Computed values

Measurements on Mn3O4 (I41/amd) find a highest zone-centre phonon of 660 cm⁻¹ (tetragonal spinel, single crystal, 300 K, Raman scattering). We ran r2SCAN+U on α-manganomanganic oxide (remark: without LO-TO splitting) and found that its highest phonon wavenumber at q = 0 (without LO–TO splitting) is 642 cm-1.
We ran AM05 on CInTi$_{2}$ MAX phase (remark: without LO-TO splitting) and found that its highest phonon wavenumber at q = 0 (without LO–TO splitting) is 653 cm-1.